First-principles data

Task: estimate the MACE-MPA-0 (machine-learned potential) result for MgSc$_{2}$N (P6$_{3}$/mmc) (-3% biaxial strain in the (0001) plane).
Answer: average volume per atom 17 A^3/atom

Q: What does LDA give for gamma-MoC?
A: The near-Fermi-level density of states (DOS, window half-width ≈ 0.2 eV) is 0.209 states/eV per atom and the Fermi velocity averaged over the Fermi surface is 5.802 10⁵ m/s.

Task: estimate the PBEsol+DMFT result for Zr$_{6}$FeGa$_{5}$ (Immm).
Answer: largest persistent d-electron local moment in the paramagnet 1.479 μB, largest instantaneous d-electron local moment 2.148 μB and QP mass enhancement 1.931

Task: estimate the PET-MAD-S 1.6+D3(BJ) (machine-learned potential) result for CFN (I4mm) (remark: without LO-TO splitting).
Answer: ω$_{max}$(Γ) 2401 cm-1

Q: What does GGA-PBEsol give for TiMnRuAl (F$\bar{4}$3m) (spins parallel)?
A: The average volume per atom is 13 A^3/atom.

Q: What does GGA-PBEsol give for Li$_{2}$MgNi$_{3}$H$_{9}$ (P$\bar{3}$m1) (+3% biaxial strain in the (0001) plane)?
A: The near-Fermi-level density of states (DOS, window half-width ≈ 0.4 eV) is 0.140 states/eV per atom, the strain energy per atom is 6.352 meV atom⁻¹ and the mean in-plane stress σ$_{∥}$ (positive = tensile) is 5.065 GPa.

Task: estimate the r²SCAN result for 3R β-CuCNS.
Answer: average volume per atom 17 A^3/atom
Measurements on CuCNS (Pbca) find a volume of 16.53 Å³/atom (diffraction).

Task: estimate the HSEsol result for Y$_{2}$Co$_{5}$Sb$_{2}$ (P4/mmm).
Answer: magnetic moment per atom 0.8 μ_B/atom